Computed values

rhombohedral perovskite AlLaO<sub>3</sub>, P = 3 GPa / PBEsol (remark: doubtful: the differences between the cells may be largely numerical noise or rounding) / c<sub>11</sub> 271.2 GPa / c<sub>12</sub> 241.1 GPa / c<sub>44</sub> 90.75 GPa; vs lab value: AlLaO3 (R-3c) at ambient pressure: C11 = 337 GPa (Brillouin scattering and ultrasound), C12 = 151 GPa (Brillouin scattering and ultrasound), C44 = 121 GPa (Brillouin scattering and ultrasound)
rock-salt AlN / LDA / B<sub>0</sub> 277 GPa; vs lab value: bulk modulus = 295 GPa (powder, diamond anvil cell equation of state)
intermetallic Pt<sub>2</sub>Ga<sub>3</sub> [P-3m1, No. 164], ε<sub>biax</sub> = +0.75% in the (0001) plane / PBEsol / ε<sub>⊥</sub> (normal to the (0001) plane) -0.790 %
InAlN<sub>2</sub> (indium aluminum nitride) [P3m1, No. 156] / GW (G₀W₀@PBE) / theoretical electronic band gap 1.66 eV; vs lab value: Al0.5In0.5N (alloy, wurtzite, P63mc): optical gap = 2.56 eV (film, sputtered on sapphire, degenerate n-type 10^20-10^21 cm-3, Burstein-Moss shifted)
zinc-blende AlAs [F-43m, No. 216] / SCAN / theoretical lowest direct bandgap 2.536 eV; vs lab value: smallest direct gap = 3.0 eV (zincblende)
SrZn<sub>2</sub>As<sub>2</sub> (strontium zinc arsenide) [P-3m1, No. 164] / PET-OMAD-S (machine-learned potential) / shear modulus (VRH average) 34.75 GPa / VRH-averaged elastic modulus E 86.79 GPa / c<sub>11</sub> 116.1 GPa / c<sub>12</sub> 30.01 GPa / c<sub>13</sub> 32.67 GPa / c<sub>33</sub> 96.69 GPa
RuIrGeV [P4mm, No. 99] / r2SCAN+SOC / formation energy from the elements -0.23 eV per atom
hexagonal diamond Si, ε<sub>biax</sub> = +1.5% in the (10-10) plane / WC / E<sub>strained</sub> − E<sub>unstrained</sub> 5.856 meV/atom / average of the two in-plane principal stresses (tension taken as positive) 3.009 GPa